Computed values

According to r2SCAN, the sodium zinc arsenide NaZnAs (P4/nmm) (remark: without LO-TO splitting) has a highest zone-center phonon of 229 cm-1.

At the r2SCAN level, NdSF (P4/nmm) (remark: without LO-TO splitting) shows a highest zone-center phonon of 353 cm-1.

At the r2SCAN level, the scandium ruthenium carbide Sc₃RuC₄ (Immm) (remark: has imaginary modes; without LO-TO splitting) shows a highest zone-center phonon of 1145 cm-1.

At the r2SCAN+rVV10 level, FH₅NO₄PSn (Pnma) (remark: has imaginary modes; without LO-TO splitting) shows a highest zone-center phonon of 3437 cm-1.

At the r2SCAN level, hexagonal NdO₄P (remark: without LO-TO splitting) shows a highest zone-center phonon of 1105 cm-1.

According to r2SCAN, Pb2WO5 (C2/m) (remark: without LO-TO splitting) has a highest zone-center phonon of 946 cm-1. In experiments on it, the highest zone-centre phonon is 923 cm⁻¹ (powder, Raman and infrared spectroscopy).

According to r2SCAN+rVV10, AuF₁₂Sb₂ (P1̄) (remark: without LO-TO splitting) has a highest zone-center phonon of 700 cm-1.

According to r2SCAN+rVV10, AsCaSbSrZn (Cmc2₁) (remark: without LO-TO splitting) has a highest zone-center phonon of 255 cm-1.